First-principles data

Calculations on triclinic InZnAgSe3 in P1 with HSE12s yield a volume of 26.4 Å³/atom.

Calculations on tetragonal AgBaO2 in P4/mmm with DFT (LDA) yield a volume of 15.7 Å³/atom.

Calculations on CaZn2In in P4/mmm with hybrid DFT (HSE06) yield a volume of 22.3 Å³/atom.

Calculations on TaNbW2C2 in P3m1 with TPSS yield a volume of 13.2 Å³/atom.

Calculations on orthorhombic Zn3Pt3Mg2 in Amm2 with DFT (PBEsol) yield a volume of 15.2 Å³/atom.

With DFT (r2SCAN), we obtain for cubic TlLi3 in Fm-3m a volume of 18.3 Å³/atom. Experiment gives it a volume of 18.55 Å³/atom (diffraction).

Calculations on spinel MgV2O4 in Fd-3m (+2% biaxial strain in the (001) plane) with MACE-MPA-0 (machine-learned potential) (remark: not the ground state) yield a volume of 11.6 Å³/atom. In experiments on unstrained MgV2O4 (Fd-3m), the volume is 10.66 Å³/atom (diffraction).

With DFT (PBEsol), we obtain for Ca2P in Pnnm a volume of 31.1 Å³/atom.

Calculations on tetragonal InCuTiMg in P4mm with vdW-DF yield a volume of 18.7 Å³/atom.

Calculations on rhombohedral CdMgSeTe in R3m (at 4 GPa) with PET-OMat-S (machine-learned potential) yield a volume of 29.0 Å³/atom.

Calculations on GeBiSe3 in R-3 with DFT (LDA) yield a volume of 25.9 Å³/atom.

Calculations on AgO in P42/mmc with r²SCAN+D4 yield a volume of 14.4 Å³/atom. In experiments on AgO (C2/c), the volume is 13.33 Å³/atom (diffraction).

With SOGGA11, we obtain for In4AlGaN6 in Pm a volume of 14.0 Å³/atom.

Calculations on ZnGaAlSe3Te in P1 with DFT (r2SCAN) yield a volume of 25.9 Å³/atom.

Calculations on tetragonal Pt2Si in I4/mmm (+1.2% biaxial strain in the (100) plane) with BLYP yield a volume of 16.9 Å³/atom. As measured, unstrained Pt2Si (I4/mmm) has a volume of 15.49 Å³/atom (diffraction).

Calculations on half-Heusler HfIrBi in F-43m with MACE-MPA-0 (machine-learned potential) yield a volume of 22.6 Å³/atom.

With hybrid DFT (HSE06), we obtain for rhombohedral NbInO3 in R3m a volume of 13.7 Å³/atom.

Calculations on hexagonal Mn3Co2O8 in P63mc with DFT (r2SCAN) (remark: not the ground state; doubtful: the cell isn't fully relaxed) yield a volume of 10.0 Å³/atom. As measured, Mn3Co2O8 (Pmn21) has a volume of 10.16 Å³/atom (diffraction).

With PET-OMAD-S (machine-learned potential), we obtain for tetragonal ordered In0.4Al0.6N in I-4m2 a volume of 12.3 Å³/atom.

With PET-OMAD-S (machine-learned potential), we obtain for AgCd2TlSe4 in I-42m a volume of 28.3 Å³/atom.

With hybrid DFT (HSE06), we obtain for trigonal Pd2Pt in P-3m1 a volume of 14.9 Å³/atom.

Calculations on chalcopyrite ZnSnP2 in I-42d (+1.6% uniaxial strain along [001]) with CAM-B3LYP+SOC yield a volume of 23.0 Å³/atom.

Calculations on zinc-blende BeSe (-0.8% biaxial strain in the (110) plane) with DFT (r2SCAN) yield a volume of 17.0 Å³/atom.

With hybrid DFT (HSE06), we obtain for tetragonal BaS3 in P-421m (+0.5% biaxial strain in the (001) plane) a volume of 25.2 Å³/atom. As measured, unstrained BaS3 (P21212) has a volume of 24.16 Å³/atom (diffraction).